First-principles data

Calculations on TlYS2 (0001) (space group R-3m, #166) with r²SCAN+rVV10 yield an ionization potential of 4.50 eV.

Calculations on monazite-type strontium selenate (011) with r²SCAN+rVV10 yield an ionization potential of 7.61 eV.

With r2SCAN, we obtain for the (0001) surface of BiGaTeO6 (space group P312) an ionization potential of 5.55 eV.

Calculations on Ba4BiS2 (130) (space group Cmcm, #63) with r2SCAN yield an ionization potential of 2.40 eV.

Calculations on CaGe2O5 (201) (space group Pbam, #55) with r2SCAN yield an ionization potential of 6.95 eV.

Calculations on MgMnPF (103) (space group P4/nmm, #129) with r2SCAN yield an ionization potential of 3.59 eV.

Calculations on the (01-11) surface of La2O2Te (space group P-3m1) with r2SCAN yield an ionization potential of 4.06 eV.

Calculations on the (0001) face of tungstenite (tungsten disulfide) (space group P63/mmc, #194) with r²SCAN+rVV10 yield an ionization potential of 5.53 eV. As measured, WS2 (R3m) has an ionisation energy of 5.74 eV (film, 1 layer).

Calculations on cubic antiperovskite Ca3PN (110) with r²SCAN+rVV10 yield an ionization potential of 2.02 eV.

With r²SCAN+rVV10, we obtain for Cs2NaAsBr6 (111) (space group Fm-3m, #225) an ionization potential of 5.31 eV.

With r2SCAN, we obtain for Cd2GeS4 (101) (space group I-42m, #121) an ionization potential of 6.60 eV.

With r²SCAN+rVV10, we obtain for Hg2CdTe2S (010) (space group Imm2, #44) an ionization potential of 5.29 eV.